Ti4VGe3 [I4/mcm] was studied in r2SCAN meta-GGA, where its largest atomic moment equals 0.90 μB, its magnetisation equals 0.00 T, its size of the spin polarisation at Fermi level equals 0.00 % and its lead of parallel spins over the best other order equals -27 meV per magnetic atom.
Within r2SCAN meta-GGA, half-Heusler yttrium palladium bismuthide is found to have a density of 8.99 g/cm³, an energy above competing phases of -144 meV/atom and a cohesive energy of 4.55 eV/atom.
La2RuN3 [Immm] (u: 3.4, j: 0.48, double counting: following, bands: pbesol, kelvin: 600) was studied in PBEsol+DMFT at 600 K with U = 3.4 eV and J = 0.48 eV, where its magnetic ions' share of the states at the poorer edge of the gap by DMFT, taken as 0 if there is no gap or a wide band sets it equals 0.00 %.
Within the relaxation of a second structure type (r2SCAN), rock-salt yttrium monoarsenide [Fm-3m] is found to have a theoretical change of the functional's gap to the zinc-blende form of 1.91 eV and a change of volume to the zinc-blende form of 36.0 %.
Na2TlBi [Fm-3m] was studied in r2SCAN+rVV10, where its formation energy equals -0.37 eV per atom.
Li2Nd3In4 [C2/m] was studied in r2SCAN meta-GGA (remark: 4f levels left out), where its theoretical band gap equals 0.00 eV.
norbergite (Mg3SiO4F2) was studied in r2SCAN meta-GGA, where its net magnetic moment equals 0.00 μB per atom.
Zn2AlO2N [Cmc21] was studied in r2SCAN meta-GGA, where its shear modulus equals 66 GPa and its Young's modulus equals 175 GPa.
Within GW (G0W0 from r2SCAN), alpha-trilithium nitride is found to have a theoretical band gap of 2.30 eV. In experiments on Li3N (P6/mmm), the band gap is 2.2 eV (300 K).
Within r2SCAN meta-GGA, glaserite tripotassium sodium disulfate is found to have a volume of 14.4 Å³ per atom. In experiments on it, the volume is 14.59 Å³/atom (diffraction).
CsPOS2 [Immm] was studied in r2SCAN+rVV10, where its volume equals 28.6 Å³ per atom.
TlZnF3 [Pm-3m] was studied in AFQMC on cohesion (with the RPA's size correction), where its cohesive energy by AFQMC equals 3.598 eV per atom and its share of the cohesive energy that comes from correlation equals 34 %.